Calculated properties

According to DFT-HSE06, Sr incorporated on the Ca sublattice in Ca₂CoC (I4̄2d, #122) (1 of 12 replaced) has a DOS near E_F (about ±0.4 eV) of 0.503 states/eV per atom.
At the DFT-r2SCAN level, Ti₄CrCN₄ (R3m, #160) shows a DOS near E_F (about ±0.4 eV) of 0.322 states/eV per atom, a spin polarization near E_F of -2.54 % and a maximum site-projected spin moment of 2.453 μB.
According to DFT-HSE06, a neutral O monovacancy (next to 3 In and 2 Sc) in ScIn₂GaO₆ (Cm, #8) (30 atoms per supercell) has a theoretical widest gap in the density of states around E_F of 2.312 eV and a theoretical E_gap (HOMO-LUMO) of 2.312 eV.
According to HISS, the (112̄0) face of Ca₂Mg₂Cu (R3̄m, #166) (10.4 Å thick layer) (remark: doubtful: it includes the strain energy of another functional's geometry) has a surface energy per unit area of 0.67 J/m^2.
According to HSE12s, Ge₅Si₂C (Cmm2, #35) (remark: doubtful) has a DOS near E_F (about ±0.4 eV) of 0.037 states/eV per atom.
According to r²SCAN+SOC, SrLaCuSe₃ (P2₁/m, #11) (remark: doubtful: it includes the strain energy of another functional's geometry) has a formation enthalpy of -1.80 eV/atom.
At the DFT-HSE06 level, the (112̄0) face of MgCd₂HgTe₄ (P3m1, #156) (6.9 Å thick layer) shows an electron affinity χ of 3.48 eV.
At the DFT-PBEsol level, Mn₂PtPd (Pmmm, #47) (remark: not the ground state) shows a total magnetic moment per atom of 2.19 μ_B/atom.
At the DFT-r2SCAN level, the (100) face of YPt₂GaGe (P4/nmm, #129) (8.3 Å thick layer) shows a mean distance to the closest neighbouring atom of 2.571 Å, a slab thickness between the outermost nuclei of 6.936 Å and a minimum atomic pair distance r_min of 2.414 Å.
According to DFT-PBEsol, Ga incorporated on the Zn sublattice in Sr₂MnZnO₂S₂ (Cm, #8) (1 of 4 replaced) (remark: doubtful) has a theoretical widest gap in the density of states around E_F of 0.511 eV.
According to vdW-DF-C09, C substituting for N (site 2 of 2) in BaCaN4 (C2) (1 in 16) has a DOS near E_F (about ±0.4 eV) of 0.441 states/eV per atom.
At the SevenNet-l3i5 (machine-learned potential) level, ZrNi2Te3 (P21/m) (remark: doubtful: it includes the strain energy of another functional's geometry) shows a formation enthalpy of -0.56 eV/atom.
According to DFT-HSE06, the (010) face of K₂AgAuS₂ (C2/m, #12) (9.5 Å thick layer) has a theoretical E_g (direct) of 2.974 eV.
According to DFT-r2SCAN, LaGaBi₂ (P6/mmm, #191) has a DOS near E_F (about ±0.4 eV) of 0.282 states/eV per atom.
According to DFT-HSE06, Ti₄NO (I4₁md, #109) (remark: doubtful: it includes the strain energy of another functional's geometry) has a formation enthalpy of -1.64 eV/atom.
At the EAM (force field) level, CoNiCu₂ (C2/m, #12) shows a G_VRH of 63.22 GPa, an isotropic Young's modulus in the Voigt–Reuss–Hill (VRH) scheme of 164.1 GPa, a highest Gamma-point phonon wavenumber of the calculated cell of 299.1 cm⁻¹, a NiCu–CoCu mixing energy (Pmma endmembers as reference) of 0.586 meV per atom, a Hill-averaged Poisson ratio of 0.298 and a polycrystalline longitudinal elastic wave velocity v_l of 4.985 km s⁻¹.
According to DFT-PBEsol, the (010) surface of Sr2AlGeP (P21/m) (16.9 Å film) has an ionization potential (IP) of 3.45 eV.
At the PET-OMat-S (machine-learned potential) level, KPrTe₂ (R3̄m, #166) shows a V/N of 38.8 Å^3/atom. In the lab, it shows a volume of 37.21 Å³/atom (diffraction).
At the r²SCAN+SOC level, the (100) face of HfZr₄C₄ (I4/m, #87) (11.1 Å thick layer) shows a DOS near E_F (about ±0.2 eV) of 0.259 states/eV per atom.
According to DFT-PBEsol, Hf₃NbRh₁₂ (Im3̄m, #229) has a DOS near E_F (about ±0.4 eV) of 0.829 states/eV per atom and a NbRh₃–HfRh₃ mixing energy (Pm3̄m endmembers as reference) of -7.732 meV per atom.
According to MACE-MPA-0 (machine-learned potential), a neutral Mo-on-I antisite (site 2 of 4) in MoI3 (Pmmn) (32-atom cell, Mo-rich) (remark: doubtful: it includes the strain energy of another functional's geometry) has a defect formation enthalpy ΔH_f of 2.42 eV.
At the DFT-r2SCAN level, the (101) face of Mg₅Pt₃ (I4/mcm, #140) (7.0 Å thick layer) shows a vacuum work function of 3.66 eV.
According to DFT-HSE06, the (001) surface of MgHgO2 (C2/c) (5.3 Å film) has a surface energy per unit area of 0.24 J/m^2.
According to r²SCAN+D3(BJ)+SOC, Sr₄Ca₆Pd₃Ir (P1, #1) (remark: doubtful: it includes the strain energy of another functional's geometry) has a Sr₂Ca₃Ir₂–Sr₂Ca₃Pd₂ mixing energy (C2/m endmembers as reference) of -10.03 meV per atom.
According to DFT-PBEsol, LaNi2Ga (R-3m) has an incompressibility of 93 GPa.
According to DFT-PBEsol, the (110) surface of CoPtCu (P4mm) (5.7 Å film) has a vacuum work function of 5.23 eV.
According to DFT (LDA), Pb incorporated on the Be sublattice in B3 beryllium telluride (1 of 27 replaced) has a theoretical widest gap in the density of states around E_F of 0.874 eV and a theoretical E_gap (HOMO-LUMO) of 0.874 eV. In the lab, undoped BeTe (zinc blende, F-43m) shows a band gap of 2.8 eV (300 K, indirect, optical reflection).
According to DFT-HSE06, LaYO₂Te (I4mm, #107) has a theoretical electronic band gap of 2.27 eV.
At the DFT-HSE06 level, the (001) face of AgCu₃ (Imma, #74) (14.8 Å thick layer) shows a theoretical electronic band gap of 0.00 eV.
According to M05-2X, TiGeSe₆ (P1̄, #2) has a theoretical widest gap in the density of states around E_F of 2.980 eV and a theoretical E_gap (HOMO-LUMO) of 2.980 eV.
At the DFT-r2SCAN level, a (100)-cut slab of CaPd₂Sn (thickness ≈ 8 Å, indices referred to the ordered cell, Ge substituted for the outermost Sn) shows a vacuum work function of 3.07 eV.
At the DFT-HSE06 level, the (110) face of copper germanium selenide (Cmc2₁, #36) (11.7 Å thick layer) shows an ionization potential (IP) of 5.59 eV.